| formula | symmetry | system | functional | remark | calculated band-gap energy [eV] | lab value |
|---|---|---|---|---|---|---|
| TiSiO4 | F-43m | -1.5% biaxial strain in the (001) plane | PBE0 | - | 6.54 | - |
| tetragonal aluminium sulphide | I4$_1$md | - | r²SCAN | - | 3.69 | Al2S3 (α, P61): band gap 4.1 eV (300 K) |
| monoclinic ordered CdS$_{0.75}$Te$_{0.25}$ | Cm | ε_[100] = -0.5%, uniaxial | HSEsol+SOC | - | 1.15 | - |
| trigonal LaAuAs | P3m1 | - | HISS+SOC | - | 0.00 | - |
| K2CaPbO4 | P2/m | - | HSE06 | doubtful: the k-points may have missed a band edge, or a crossing of bands | 2.67 | - |
| orthorhombic Sc$_3$SbTe$_2$ | Immm | - | HISS+SOC | - | 0.00 | - |
| Cd2Be2SSe3 | P3m1 | - | B3LYP | - | 2.47 | - |
| tetragonal RhIn$_2$ | P4/mmm | keeping the CoIn$_2$ lattice | MS1 | - | 0.00 | - |
| rhombohedral ZnSnAsSb | R3m | - | HSE06 | - | 0.43 | - |
| tetragonal K$_2$LiScI$_2$Br$_4$ | I4/m | (110)-plane biaxial strain: -0.75% | HSE06 | - | 4.10 | - |
| rhombohedral ZrTi$_2$Se$_6$ | R$\bar{3}$ | (0001)-plane biaxial strain: +4.5% | HSE06+D3(BJ) | - | 0.16 | - |
| wurtzite BeO | P63mc | -0.75% uniaxial strain along [0001] | LDA | - | 7.58 | unstrained BeO (wurtzite, P63mc): band gap 10.6 eV |
| rhombohedral Pd$_3$Sn$_2$S$_2$ | R$\bar{3}$m | - | HSE06 | - | 0.00 | - |
| cubic VTi$_3$ | Fm$\bar{3}$m | - | r²SCAN | - | 0.00 | - |
| tetragonal hafnium diantimonide | I4/mcm | - | r²SCAN | - | 0.00 | - |
| tetragonal ordered Ga$_{0.25}$Al$_{0.75}$N | P$\bar{4}$m2 | - | PBEsol+D3(BJ) | - | 3.15 | Ga0.25Al0.75N (alloy, wurtzite, P63mc): band gap 5.25 eV (film, 300 K, deep-UV photoluminescence) |
| monoclinic MgPb$_5$SSe$_5$ | P2/m | - | r²SCAN | - | 0.66 | - |
| rhombohedral molybdenum(IV) sulfide | - | at 4 GPa | DD-RSH-CAM | - | 1.11 | - |
| wurtzite-stannite Cu$_2$CdSiS$_4$ | - | - | WC | - | 0.95 | band gap 2.45 eV (wurtz-stannite, 300 K, indirect) |
| rhombohedral ordered Cd$_{0.6}$Hg$_{0.4}$Se$_{0.2}$Te$_{0.8}$ | R3m | - | TASK | - | 0.58 | - |
| orthorhombic Nb$_4$Mo$_3$Pt | Pmmm | - | HSEsol | - | 0.00 | - |
| orthorhombic ordered Mg$_{0.2}$Cd$_{0.4}$Zn$_{0.4}$S | Imm2 | (001)-plane biaxial strain: -1% | GGA-PBEsol | - | 1.61 | - |
| rhombohedral ordered Mg$_{0.6}$Zn$_{0.4}$O | R$\bar{3}$m | - | LDA | - | 2.96 | - |
| GaAl3As4 | P-4m2 | - | GW (G0W0@HSE06) | - | 2.17 | Ga0.25Al0.75As (alloy, F-43m): band gap 2.0 eV (300 K, indirect, Schottky barrier photoresponse) |